Relaxed structures from a DFT study of Cu on Ga's site in Ga2O3 (R-3c); neutral

They can include metastable forms, forms that only their symmetry keeps from distorting, and reference structures, such as a clean host or a free molecule. Many lattices were held, and may come from another functional.

A supercell with the defect (1 Cu, 31 Ga and 48 O atoms, net moment 2 μB), relaxed in r2SCAN:
80
Lattice="-4.9964 -8.6539 0 -9.9927 0 0 -4.9964 -2.8846 -8.9768" pbc="T T T"
Ga -14.989 -8.654 -8.686
Ga -9.993 -8.661 -8.674
Ga -12.496 -4.323 -8.675
Ga -7.487 -4.323 -8.675
O -14.007 -10.097 -7.858
O -8.998 -10.091 -7.853
O -16.728 -8.779 -7.858
O -11.732 -8.78 -7.855
O -14.23 -7.081 -7.858
O -9.236 -7.081 -7.853
O -11.508 -5.769 -7.855
O -6.513 -5.771 -7.856
O -14.231 -4.47 -7.851
O -9.233 -4.455 -7.853
O -11.732 -2.754 -7.855
O -6.746 -2.746 -7.852
Ga -12.491 -7.213 -7.028
Ga -7.493 -7.211 -7.028
Ga -9.993 -2.884 -7.028
Cu -4.996 -2.886 -6.959
Ga -17.497 -10.098 -6.45
Ga -12.484 -10.104 -6.449
Ga -14.986 -5.761 -6.449
Ga -9.992 -5.77 -6.44
O -15.753 -10.228 -5.614
O -10.754 -10.224 -5.597
O -13.247 -8.532 -5.613
O -8.249 -8.524 -5.611
O -15.968 -7.207 -5.612
O -10.974 -7.212 -5.609
O -13.248 -5.906 -5.611
O -8.252 -5.9 -5.61
O -10.753 -4.201 -5.611
O -5.755 -4.204 -5.597
O -13.47 -2.883 -5.596
O -8.48 -2.883 -5.61
Ga -14.989 -8.655 -4.788
Ga -9.983 -8.645 -4.78
Ga -12.488 -4.341 -4.779
Ga -7.508 -4.324 -4.779
Ga -12.492 -7.218 -4.195
Ga -7.489 -7.21 -4.195
Ga -9.997 -2.88 -4.196
Ga -4.996 -2.884 -4.186
O -11.506 -8.658 -3.37
O -6.511 -8.653 -3.368
O -14.229 -7.341 -3.366
O -9.231 -7.339 -3.367
O -11.735 -5.641 -3.366
O -6.735 -5.634 -3.369
O -9.012 -4.325 -3.367
O -4.014 -4.329 -3.367
O -11.736 -3.013 -3.369
O -6.737 -3.013 -3.365
O -9.237 -1.311 -3.367
O -4.237 -1.31 -3.365
Ga -9.993 -5.769 -2.541
Ga -4.995 -5.771 -2.537
Ga -7.497 -1.443 -2.537
Ga -2.497 -1.441 -2.537
Ga -14.989 -8.654 -1.946
Ga -9.993 -8.656 -1.946
Ga -12.492 -4.326 -1.946
Ga -7.493 -4.327 -1.945
O -13.247 -8.789 -1.125
O -8.252 -8.785 -1.123
O -10.753 -7.084 -1.125
O -5.753 -7.081 -1.125
O -13.473 -5.77 -1.122
O -8.476 -5.772 -1.124
O -10.748 -4.458 -1.125
O -5.752 -4.46 -1.122
O -8.254 -2.757 -1.124
O -3.257 -2.756 -1.122
O -10.978 -1.442 -1.124
O -5.98 -1.443 -1.121
Ga -12.494 -7.216 -0.297
Ga -7.489 -7.213 -0.297
Ga -9.995 -2.881 -0.298
Ga -4.996 -2.886 -0.294

A supercell with the defect (1 Cu, 63 Ga and 96 O atoms, net moment 2 μB), relaxed in r2SCAN:
160
Lattice="9.9927 -5.7693 -4.4884 0 11.5386 -4.4884 9.9927 5.7693 4.4884" pbc="T T T"
Cu 9.993 5.769 -6.959
Ga 9.995 2.893 -6.449
Ga 7.501 7.205 -6.45
Ga 12.482 7.209 -6.449
O 9.234 -1.572 -5.61
O 9.012 1.447 -5.613
O 6.735 2.756 -5.61
O 11.732 2.752 -5.609
O 9.234 4.452 -5.596
O 6.51 5.772 -5.609
O 11.513 5.771 -5.596
O 4.238 7.082 -5.61
O 9.231 7.085 -5.596
O 14.226 7.081 -5.613
O 6.74 8.779 -5.613
O 11.736 8.784 -5.609
Ga 9.991 0 -4.786
Ga 7.481 4.33 -4.779
Ga 12.495 4.314 -4.78
Ga 4.997 8.655 -4.786
Ga 10.002 8.664 -4.78
Ga 14.99 8.653 -4.786
Ga 9.992 -2.892 -4.186
Ga 7.496 1.443 -4.196
Ga 12.49 1.438 -4.193
Ga 4.994 5.773 -4.193
Ga 9.993 5.769 -4.186
Ga 14.988 5.77 -4.195
Ga 2.492 10.101 -4.186
Ga 7.495 10.095 -4.195
Ga 12.495 10.097 -4.193
Ga 17.494 10.099 -4.186
O 10.987 -4.322 -3.363
O 8.252 -3.012 -3.366
O 5.754 -1.313 -3.367
O 10.75 -1.313 -3.366
O 8.477 0.001 -3.367
O 13.474 -0.001 -3.366
O 5.755 1.313 -3.367
O 10.75 1.312 -3.366
O 3.256 3.014 -3.366
O 8.254 3.018 -3.37
O 13.248 3.012 -3.365
O 5.978 4.329 -3.365
O 10.976 4.325 -3.365
O 15.971 4.328 -3.367
O 3.255 5.64 -3.366
O 8.251 5.64 -3.365
O 13.246 5.639 -3.369
O 0.76 7.341 -3.368
O 5.754 7.342 -3.366
O 10.752 7.342 -3.365
O 15.747 7.34 -3.367
O 3.481 8.655 -3.366
O 8.479 8.651 -3.37
O 13.474 8.654 -3.366
O 18.468 8.652 -3.366
O 0.757 9.954 -3.364
O 5.756 9.967 -3.367
O 10.753 9.967 -3.365
O 15.748 9.966 -3.366
O 3.259 11.668 -3.366
O 8.252 11.667 -3.367
O 13.249 11.669 -3.366
O 18.235 11.676 -3.364
Ga 7.494 -1.443 -2.54
Ga 12.49 -1.442 -2.539
Ga 4.996 2.884 -2.539
Ga 9.993 2.884 -2.538
Ga 14.99 2.885 -2.54
Ga 2.499 7.212 -2.539
Ga 7.494 7.212 -2.538
Ga 12.492 7.212 -2.538
Ga 17.488 7.211 -2.54
Ga 4.997 11.539 -2.54
Ga 9.992 11.539 -2.539
Ga 14.99 11.538 -2.539
Ga 9.993 0 -1.951
Ga 4.996 8.653 -1.951
Ga 14.988 8.654 -1.951
Ga 4.996 0 -1.949
Ga 14.989 0 -1.948
Ga 2.498 4.327 -1.948
Ga 7.495 4.328 -1.946
Ga 12.49 4.327 -1.946
Ga 17.488 4.327 -1.949
Ga 9.993 8.653 -1.946
Ga 7.494 12.982 -1.949
Ga 12.49 12.981 -1.948
O 4.014 -1.442 -1.122
O 9.012 -1.441 -1.121
O 14.007 -1.442 -1.122
O 1.741 -0.133 -1.123
O 6.737 -0.131 -1.123
O 11.733 -0.129 -1.122
O 16.729 -0.129 -1.123
O 4.237 1.572 -1.122
O 9.234 1.573 -1.123
O 14.23 1.573 -1.123
O 1.516 2.884 -1.123
O 6.513 2.884 -1.124
O 11.508 2.885 -1.121
O 16.505 2.884 -1.122
O 4.239 4.197 -1.123
O 9.235 4.198 -1.122
O 14.231 4.198 -1.124
O 1.74 5.898 -1.122
O 6.737 5.899 -1.121
O 11.732 5.899 -1.122
O 16.73 5.9 -1.123
O 4.014 7.211 -1.122
O 9.01 7.211 -1.122
O 14.006 7.211 -1.123
O 6.737 8.524 -1.123
O 11.733 8.524 -1.121
O 4.238 10.224 -1.122
O 9.234 10.226 -1.124
O 14.231 10.226 -1.122
O 6.511 11.539 -1.123
O 11.508 11.538 -1.123
O 9.235 12.852 -1.122
O 6.737 14.553 -1.122
O 11.733 14.553 -1.123
Ga 2.495 1.439 -0.297
Ga 7.495 1.441 -0.295
Ga 12.491 1.442 -0.294
Ga 17.492 1.441 -0.297
Ga 4.997 5.769 -0.294
Ga 9.993 5.769 -0.29
Ga 14.99 5.77 -0.295
Ga 7.494 10.097 -0.295
Ga 12.491 10.096 -0.294
Ga 9.991 14.428 -0.297
Ga 4.996 2.884 0.294
Ga 9.993 2.885 0.297
Ga 14.99 2.884 0.294
Ga 7.495 7.212 0.297
Ga 12.491 7.211 0.297
Ga 9.993 11.539 0.294
O 5.979 1.443 1.121
O 10.975 1.442 1.122
O 15.97 1.44 1.12
O 3.255 2.757 1.12
O 8.252 2.755 1.122
O 13.249 2.755 1.122
O 5.754 4.456 1.122
O 10.75 4.457 1.124
O 8.477 5.77 1.124
O 13.474 5.769 1.122
O 5.754 7.082 1.122
O 10.751 7.082 1.124
O 8.252 8.784 1.122
O 10.975 10.097 1.122
O 8.253 11.409 1.121
Ga 7.494 4.327 1.952
Ga 12.491 4.327 1.952
Ga 9.993 8.655 1.952
Ga 9.993 5.769 2.547
O 9.007 4.328 3.366
O 9.237 7.344 3.366

A supercell with the defect (1 Cu, 31 Ga and 48 O atoms, net moment 2 μB), relaxed in HSE06:
80
Lattice="-4.9859 -8.6358 0 -9.9717 0 0 -4.9859 -2.8786 -8.9693" pbc="T T T"
Ga -14.958 -8.635 -8.674
Ga -9.971 -8.645 -8.661
Ga -12.472 -4.313 -8.661
Ga -7.471 -4.312 -8.661
O -13.98 -10.075 -7.851
O -16.693 -8.759 -7.852
O -14.199 -7.067 -7.852
O -8.985 -10.075 -7.844
O -11.707 -8.759 -7.849
O -9.216 -7.068 -7.846
O -11.487 -5.756 -7.848
O -6.502 -5.758 -7.849
O -14.202 -4.452 -7.842
O -9.212 -4.443 -7.846
O -11.706 -2.75 -7.848
O -6.725 -2.742 -7.843
Ga -12.465 -7.197 -7.026
Ga -7.478 -7.195 -7.026
Ga -9.973 -2.877 -7.026
Cu -4.985 -2.879 -6.942
Ga -17.46 -10.076 -6.442
Ga -12.459 -10.083 -6.441
Ga -9.972 -5.757 -6.43
Ga -14.954 -5.749 -6.441
O -15.721 -10.204 -5.609
O -10.73 -10.204 -5.597
O -13.22 -8.516 -5.608
O -8.233 -8.508 -5.606
O -15.932 -7.191 -5.608
O -10.948 -7.197 -5.604
O -13.222 -5.891 -5.605
O -8.235 -5.884 -5.605
O -10.732 -4.194 -5.606
O -5.743 -4.192 -5.597
O -13.444 -2.878 -5.596
O -8.46 -2.877 -5.605
Ga -14.958 -8.636 -4.788
Ga -9.962 -8.627 -4.779
Ga -12.462 -4.332 -4.779
Ga -7.492 -4.314 -4.779
Ga -12.466 -7.203 -4.187
Ga -7.473 -7.194 -4.187
Ga -9.977 -2.874 -4.187
Ga -4.986 -2.878 -4.171
O -11.483 -8.64 -3.368
O -6.5 -8.634 -3.364
O -14.198 -7.323 -3.363
O -9.21 -7.321 -3.363
O -11.709 -5.631 -3.363
O -6.72 -5.623 -3.368
O -8.996 -4.315 -3.364
O -4.008 -4.32 -3.363
O -11.711 -3.005 -3.367
O -6.722 -3.004 -3.362
O -9.217 -1.31 -3.363
O -4.226 -1.309 -3.362
Ga -9.972 -5.757 -2.543
Ga -4.985 -5.759 -2.537
Ga -7.481 -1.439 -2.537
Ga -2.491 -1.438 -2.537
Ga -14.958 -8.636 -1.939
Ga -9.972 -8.637 -1.938
Ga -12.466 -4.318 -1.938
Ga -7.478 -4.317 -1.938
O -13.22 -8.768 -1.124
O -8.235 -8.764 -1.121
O -10.732 -7.071 -1.123
O -5.743 -7.068 -1.124
O -13.443 -5.759 -1.119
O -8.456 -5.759 -1.123
O -10.727 -4.446 -1.124
O -5.742 -4.448 -1.121
O -8.238 -2.752 -1.121
O -3.251 -2.753 -1.12
O -10.953 -1.439 -1.123
O -5.964 -1.44 -1.12
Ga -12.468 -7.201 -0.301
Ga -7.474 -7.198 -0.301
Ga -9.974 -2.874 -0.301
Ga -4.986 -2.879 -0.298

A supercell with the defect (1 Cu, 31 Ga and 48 O atoms, net moment 2 μB), relaxed in PBEsol:
80
Lattice="-5.0039 -8.667 0 -10.0078 0 0 -5.0039 -2.889 -8.9679" pbc="T T T"
Ga -15.012 -8.666 -8.67
Ga -10.008 -8.674 -8.655
Ga -12.516 -4.329 -8.656
Ga -7.499 -4.328 -8.655
O -16.754 -8.793 -7.85
O -14.027 -10.111 -7.849
O -9.008 -10.105 -7.846
O -11.75 -8.793 -7.846
O -14.253 -7.09 -7.85
O -9.252 -7.088 -7.845
O -11.524 -5.778 -7.848
O -6.521 -5.779 -7.848
O -14.253 -4.48 -7.843
O -9.248 -4.463 -7.844
O -11.751 -2.756 -7.846
O -6.759 -2.746 -7.844
Ga -12.51 -7.224 -7.028
Ga -7.505 -7.221 -7.029
Ga -10.009 -2.888 -7.029
Cu -5.004 -2.89 -6.954
Ga -17.524 -10.113 -6.437
Ga -12.502 -10.119 -6.435
Ga -15.008 -5.769 -6.435
Ga -10.008 -5.778 -6.425
O -15.776 -10.245 -5.609
O -10.77 -10.24 -5.588
O -13.266 -8.544 -5.608
O -8.26 -8.535 -5.605
O -15.994 -7.217 -5.606
O -10.993 -7.222 -5.602
O -13.267 -5.917 -5.605
O -8.263 -5.911 -5.604
O -10.769 -4.206 -5.605
O -5.764 -4.209 -5.588
O -13.492 -2.886 -5.587
O -8.496 -2.886 -5.603
Ga -15.012 -8.668 -4.791
Ga -9.997 -8.657 -4.783
Ga -12.506 -4.349 -4.782
Ga -7.521 -4.33 -4.782
Ga -12.511 -7.229 -4.182
Ga -7.499 -7.22 -4.183
Ga -10.013 -2.884 -4.183
Ga -5.004 -2.888 -4.172
O -11.521 -8.672 -3.367
O -6.519 -8.665 -3.364
O -14.252 -7.353 -3.362
O -9.245 -7.351 -3.363
O -11.754 -5.647 -3.362
O -6.747 -5.64 -3.365
O -9.024 -4.331 -3.364
O -4.018 -4.335 -3.363
O -11.755 -3.018 -3.366
O -6.749 -3.018 -3.361
O -9.253 -1.31 -3.363
O -4.244 -1.31 -3.361
Ga -10.008 -5.778 -2.547
Ga -5.002 -5.779 -2.541
Ga -7.509 -1.445 -2.541
Ga -2.501 -1.442 -2.541
Ga -15.012 -8.667 -1.935
Ga -10.008 -8.669 -1.934
Ga -12.511 -4.332 -1.934
Ga -7.504 -4.333 -1.934
O -13.265 -8.805 -1.124
O -8.263 -8.8 -1.122
O -10.77 -7.093 -1.124
O -5.76 -7.09 -1.124
O -13.495 -5.778 -1.12
O -8.491 -5.781 -1.123
O -10.763 -4.466 -1.125
O -5.759 -4.469 -1.12
O -8.266 -2.76 -1.123
O -3.261 -2.758 -1.12
O -10.998 -1.443 -1.122
O -5.991 -1.445 -1.118
Ga -12.514 -7.227 -0.305
Ga -7.5 -7.224 -0.305
Ga -10.01 -2.884 -0.306
Ga -5.004 -2.89 -0.302
